Cs2CoNiCl6 (space group P-3m1) | r2SCAN | net spin moment: 0.50 μ_B/atom
tetragonal Sr2Ca2AsPBr2 (space group I4/mmm) | PET-OMAD-S+D3(BJ) (machine-learned potential) | G_Hill: 28.31 GPa | Young's modulus (Voigt–Reuss–Hill average): 71.01 GPa | Γ-point frequency of the computational cell's topmost phonon branch: 249.4 cm⁻¹ | ΔE_mix vs. P4/mmm SrCaAsBr and P4/mmm SrCaPBr: -0.178 meV/atom | νH: 0.254 | polycrystalline longitudinal sound velocity: 4.588 km/s
hexagonal Cr4GaAlC2 (space group P-6m2) | revPBE | D(E) averaged from about 0.4 eV below to about 0.4 eV above EF: 0.858 states/eV per atom
NaCl-type CsH | PBE | mean clamped-ion dielectric constant: 3.156 | long-wavelength index of refraction (isotropic average): 1.777 | ne − no: 0.000; vs experiment: refractive index 1.28 (at 589 nm)
Zn6P3I2Cl, sheet | PBEsol | mean NN distance: 2.368 Å | thickness excluding van der Waals radii: 3.774 Å | lattice parameter along the a axis: 6.899 Å | mean separation ⟨d⟩ between iodine and its 3 closest neighbors: 2.767 Å | mean separation ⟨d⟩ between chlorine and its 3 closest neighbors: 2.486 Å
monoclinic HfZrS4 (space group Pc) | LDA | conduction-band effective mass: 0.85 m0
rhombohedral GeC (space group R-3m), (11-20) face, 8.1 Å thick layer | PBE | work function φ: 4.53 eV
rhombohedral ScBi2AlO6 (space group R3), substitutional tin on the bismuth site (site 1 of 2), 1/6 substitution | HSE06 (remark: doubtful) | calculated largest gap near EF: 1.179 eV | net spin magnetization integrated over the cell: 1 μ_B
orthorhombic C (space group Fmmm), sheet, 3L | SCC-DFTB+LJ (tight binding) | calculated E_gap: 0.00 eV; vs experiment: C (graphene, P6/mmm): band gap 0.26 eV (film, epitaxial monolayer on SiC, substrate-induced gap)
GeIn2Te4, substitutional iodine on the tellurium site (3-fold site) in a sheet, 1/16 substitution | r2SCAN | D(E) averaged from about 0.4 eV below to about 0.4 eV above EF: 0.207 states/eV per atom
hexagonal HfZr3 (space group P63/mmc), (0001) face, 10.2 Å thick layer | PW91 (remark: doubtful: it includes the strain energy of another functional's geometry) | surface energy: 1.63 J/m2
tetragonal Li2CaSiO4 (space group I-42m), (100) face, 12.6 Å thick layer | revPBE | conduction band minimum below the vacuum level: 2.65 eV
triclinic Sb4Se3Te3 (space group P-1), neutral antimony-site vacancy (next to 2 Se and 4 Te), 30-atom supercell | PBE+D3(BJ) | average outward movement of the atoms coordinating the defect site: 0.004 Å | maximum host-atom displacement: 0.363 Å
cubic TaCo2Ag (space group Fm-3m), (110) face, 4.3 Å thick layer | PBE | work function φ: 4.63 eV
orthorhombic SnSiO4 (space group Cmmm), (010) face, 13.0 Å thick layer | PBEsol+D3 | conduction band minimum below the vacuum level: 5.96 eV
tetragonal Ni2MnGa (space group I4/mmm) | PBE | lattice parameter along the a axis: 3.814 Å | lattice constant c: 6.726 Å | crystal density: 8.215 g/cm³ | mean NN distance: 2.543 Å | shortest interatomic distance: 2.543 Å; vs experiment: a = 3.852, c = 6.58 Å (non-modulated tetragonal martensite); Ni2MnGa (L21, Fm-3m): density 8.13 g/cm³ (293 K, X-ray density from cell 5.827 A, X-ray diffraction)
SiO2 (space group Pna21), (010) surface, 14.3 Å film | HSE06@PBE | calculated lowest direct bandgap: 5.652 eV; vs experiment: bulk SiO2 (P42/mnm): optical gap 8.75 eV (single crystal, 290 K, optical absorption threshold)
rhombohedral TaMoS2Se2 (space group R3m), neutral selenium-site vacancy (next to 3 Ta), 24-atom supercell | PBE+D3(BJ) | D(E) averaged from about 0.4 eV below to about 0.4 eV above EF: 0.226 states/eV per atom
PtSSe (space group P-3m1) | PBE+D3(BJ) | volume per atom: 18.5 Å³ per atom
rhombohedral MgAg (space group R-3m), (11-20) face, 7.5 Å thick layer | LDA | surface energy: 1.04 J/m2
cuprite-type Ag2O, (111) face, 8.2 Å thick layer | WC (remark: doubtful: it includes the strain energy of another functional's geometry) | surface energy: 0.65 J/m2
rhombohedral PtTe (space group R-3m), neutral tellurium self-interstitial, biaxially strained by +1% in the (0001) plane, supercell of 28 atoms, tellurium-rich | PBEsol (remark: doubtful) | E_form: 1.10 eV
wurtzite InSb, (11-20) face, 6.9 Å thick layer | LDA | conduction band minimum below the vacuum level: 4.34 eV; vs experiment: InSb (phase not stated): electron affinity 4.59 eV (77 K)
GaSn (space group I-4m2) | LDA | volume per atom: 22.0 Å³ per atom